Calculated properties

1. Tl₂TeI₆ in P2₁/c: vdW-DF2 cell volume per atom 46.2 Å^3/atom; vs experiment: volume 40.12 Å³/atom (diffraction)
2. MnP-type PtGe in Pnma: r²SCAN-L cell volume per atom 16.8 Å^3/atom; vs experiment: volume 16.08 Å³/atom (diffraction)
3. AgSbO3 in Fd-3m: vdW-DF3-opt2 calculated energy band gap 0.16 eV; vs experiment: optical gap 2.3 eV (at room temperature, by spectroscopic ellipsometry, on a polished pressed pellet)
4. scacchite (MnCl2) in R-3m: PBE+U total magnetic moment per atom 1.67 Bohr magnetons per atom
5. Sr in Fm3̄m: PBE+D3 bulk elastic modulus 12 GPa; vs experiment: bulk modulus 11.6 GPa (298 K, isothermal)
6. YbCl₂ in Pbca: vdW-DF-cx E_f -2.43 eV atom⁻¹; vs experiment: formation enthalpy -191.1 kcal/mol, or -2.762 eV/atom (298 K)
7. Au₂HfAl in Fm3̄m: optB88-vdW unit-cell edge length a 6.611 Å; vs experiment: a = 6.55 Å (Cu2AlMn type, from two-phase alloy of this nominal composition, X-ray powder diffraction)
8. V5Ge3 in I4/mcm: HSE06 m_spin(V) 1.90 Bohr magnetons
9. perovskite RbMnF₃ in Pm3̄m: revPBE unit-cell edge length a 4.370 Å; vs experiment: a = 4.24 Å
10. Cs₂KMnF₆ in Fm3̄m: PBE unit-cell edge length a 9.202 Å; vs experiment: a = 9.067 Å (single crystal, single-crystal X-ray diffraction)
11. Zn3As2 in P42/nmc: OFR2 cell volume per atom 19.9 Å^3/atom; vs experiment: volume 20.33 Å³/atom (diffraction)
12. BaMnF₄ in Cmc2₁: LAK bulk elastic modulus 62 GPa
13. SrZrO₃ in Pnma: vdW-DF-cx calculated energy band gap 3.78 eV
14. BaMnO3 in P63mc: PET-OMat, harmonic, on a structure that the potential relaxed and DFT didn't (remark: without LO-TO splitting) maximum zone-center phonon frequency (no LO-TO splitting) 638 cm^-1; vs experiment: highest zone-centre phonon 663 cm⁻¹ (polycrystal, 300 K, infrared reflectivity)
15. Cr2O3 in R-3c: PBEsol+U, on the crystal relaxed again in that, with a U of 2.8 eV on Cr (remark: the highest of several in any direction) LO(Γ) frequency 710 cm^-1
16. Cu4O3 in I41/amd: PBE+D3 unit-cell edge length a 5.830 Å, c lattice constant 9.859 Å; vs experiment: a = 5.837, c = 9.932 Å